Computed values

According to WC, ZrMo2 intermetallic (Fd-3m) (lattice fixed to that of ZrZn2) has a DOS within ~0.2 eV of E_F of 0.499 states/eV per atom. Experiment gives unstrained Ta (Im-3m) a plasma energy of 7.2 eV (295 K, Drude fit) and a plasma energy of 6.2 eV. According to optB88-vdW, bcc Ta (biaxial ε_∥ = +1%, (001) plane) has a DOS within ~0.2 eV of E_F of 1.377 states/eV per atom, an average v_F of 5.895 10⁵ m/s, a Drude ħω_p (rms average over x, y and z) of 8.902 eV, an in-plane Drude plasma frequency of 8.819 eV, a ħω_p,c of 9.066 eV and an orientationally averaged ρλ figure of merit of 4.186 10⁻¹⁶ Ω m². Experimentally, Ti (P63/mmc) has a plasma energy of 2.52 eV (Drude fit by eye to infrared optical constants). According to PBEsol, α-Ti (P6_3/mmc) has a DOS within ~0.2 eV of E_F of 1.059 states/eV per atom, an average v_F of 2.601 10⁵ m/s, a Drude ħω_p (rms average over x, y and z) of 3.943 eV, an in-plane Drude plasma frequency of 3.912 eV, a ħω_p,c of 4.005 eV and an orientationally averaged ρλ figure of merit of 11.40 10⁻¹⁶ Ω m². At the PBE level, hexagonal OsB2 shows a DOS within ~0.2 eV of E_F of 0.342 states/eV per atom. According to r2SCAN, rock-salt SnAs (Fm-3m) (under 3 GPa pressure) has a DOS within ~0.2 eV of E_F of 0.297 states/eV per atom, an average v_F of 15.44 10⁵ m/s, a Drude ħω_p (rms average over x, y and z) of 9.017 eV and an orientationally averaged ρλ figure of merit of 9.383 10⁻¹⁶ Ω m². At the LDA level, CaRh2Si2 (I4/mmm) shows a DOS within ~0.2 eV of E_F of 0.309 states/eV per atom. According to rev-vdW-DF2, AlCu intermetallic (P6_3/mmc) has a DOS within ~0.2 eV of E_F of 0.273 states/eV per atom and an average v_F of 7.725 10⁵ m/s. In the lab, unstrained Na (Im-3m) shows a plasma energy of 5.7 eV (Drude fit to optical data). According to LDA, Na (Im-3m) (+3.38% shear strain between [110] and [001]) has a DOS within ~0.2 eV of E_F of 0.457 states/eV per atom, an average v_F of 10.77 10⁵ m/s, a Drude ħω_p (rms average over x, y and z) of 6.055 eV and an orientationally averaged ρλ figure of merit of 13.93 10⁻¹⁶ Ω m². At the PBE level, Hf2TiC2N (P3m1) shows a DOS within ~0.2 eV of E_F of 0.218 states/eV per atom. According to PW91, Li3Ga2 intermetallic (R-3m) has a DOS within ~0.2 eV of E_F of 0.196 states/eV per atom. At the PBEsol level, NbRuAl2 intermetallic (I-4m2) shows a DOS within ~0.2 eV of E_F of 0.538 states/eV per atom and an average v_F of 3.694 10⁵ m/s. At the r2SCAN level, Al (under 10 GPa pressure) shows a DOS within ~0.2 eV of E_F of 0.312 states/eV per atom and an average v_F of 15.85 10⁵ m/s. According to PBE, Mo3Ag intermetallic (Pm-3n) has a DOS within ~0.2 eV of E_F of 0.782 states/eV per atom. At the r2SCAN level, the hafnium nitride HfN (P6_3/mmc) (lattice fixed to that of NbN) shows a DOS within ~0.2 eV of E_F of 0.300 states/eV per atom. At the RPBE level, θ-Al2Cu (under 6 GPa pressure) shows a DOS within ~0.2 eV of E_F of 0.323 states/eV per atom. According to PBE+SOC, rhombohedral Sb (under 2 GPa pressure) (remark: doubtful) has a DOS within ~0.2 eV of E_F of 0.073 states/eV per atom. According to rev-vdW-DF2, Au5Sn intermetallic (R32) has a DOS within ~0.2 eV of E_F of 0.260 states/eV per atom. According to PBE, the hafnium vanadium niobium nitride HfVNb2N4 (P-6m2) has a DOS within ~0.2 eV of E_F of 0.268 states/eV per atom. At the r2SCAN level, B2 TiRu (under 3 GPa pressure) shows a DOS within ~0.2 eV of E_F of 0.238 states/eV per atom and an average v_F of 6.785 10⁵ m/s. According to LAK, TaHfC2 (R-3m) (on the lattice of TaNbC2) has a DOS within ~0.2 eV of E_F of 0.234 states/eV per atom and an average v_F of 8.696 10⁵ m/s. At the PBEsol level, B2 OsSi (remark: doubtful) shows a DOS within ~0.2 eV of E_F of 0.147 states/eV per atom. According to r2SCAN, W5Mo3 intermetallic (R32) has a DOS within ~0.2 eV of E_F of 0.404 states/eV per atom, a Hill shear modulus of 126.1 GPa, an E_VRH of 331.4 GPa, an elastic stiffness constant C11 of 455.6 GPa, an elastic stiffness constant C12 of 198.6 GPa and an elastic stiffness constant C13 of 236.9 GPa. At the r2SCAN level, C15 Laves phase BaRh2 shows a DOS within ~0.2 eV of E_F of 1.124 states/eV per atom, a Drude ħω_p (rms average over x, y and z) of 4.089 eV and an orientationally averaged ρλ figure of merit of 9.803 10⁻¹⁶ Ω m². At the r2SCAN level, Hf2CP (R3m) shows a DOS within ~0.2 eV of E_F of 0.459 states/eV per atom, an average v_F of 4.086 10⁵ m/s, a Drude ħω_p (rms average over x, y and z) of 3.579 eV, an in-plane Drude plasma frequency of 3.257 eV, a ħω_p,c of 4.148 eV and an orientationally averaged ρλ figure of merit of 17.30 10⁻¹⁶ Ω m². According to r2SCAN+D3(BJ), NbAl2 intermetallic (P6/mmm) has a DOS within ~0.2 eV of E_F of 0.584 states/eV per atom and an average v_F of 4.433 10⁵ m/s. According to PBEsol, TiAs (P63/mmc) (on the lattice of TiS) has a DOS within ~0.2 eV of E_F of 1.020 states/eV per atom and an average v_F of 3.180 10⁵ m/s. At the PBE level, the hafnium zirconium niobium nitride HfZr2NbN4 (P-6m2) shows a DOS within ~0.2 eV of E_F of 0.359 states/eV per atom. According to optB88-vdW, NbRu3Al2 intermetallic (P-3m1) has a DOS within ~0.2 eV of E_F of 0.474 states/eV per atom. According to PBE, NaTl-type LiCd has a DOS within ~0.2 eV of E_F of 0.338 states/eV per atom and an average v_F of 10.13 10⁵ m/s. Experiment gives Ir (Fm-3m) a product of resistivity and mean free path of 3.8 10⁻¹⁶ Ω m² (film, 295 K, by Fuchs' model, Fuchs-Sondheimer fit of resistivity against thickness). At the r2SCAN level, Ir ([001], [110] shear strain component = +1.8%) shows a DOS within ~0.2 eV of E_F of 0.877 states/eV per atom, an average v_F of 8.140 10⁵ m/s, a Drude ħω_p (rms average over x, y and z) of 10.84 eV, an orientationally averaged ρλ figure of merit of 3.699 10⁻¹⁶ Ω m², a strain energy per atom of 4.035 meV atom⁻¹ and a shearing stress of 5.082 GPa. According to PBEsol, gray tin (Sn) (biaxially strained by +4.5% in the (001) plane, cell otherwise fixed) has a DOS within ~0.2 eV of E_F of 0.124 states/eV per atom, a strain energy per atom of 33.88 meV atom⁻¹ and an avg. in-plane stress (+ = tension) of 3.329 GPa. According to LAK, V3Co intermetallic (Pm-3n) (lattice fixed to that of V3Ir) has a DOS within ~0.2 eV of E_F of 0.673 states/eV per atom, a spin polarisation of the electronic states near the Fermi level of 21.82 % and a maximum local spin moment of 1.477 Bohr magnetons.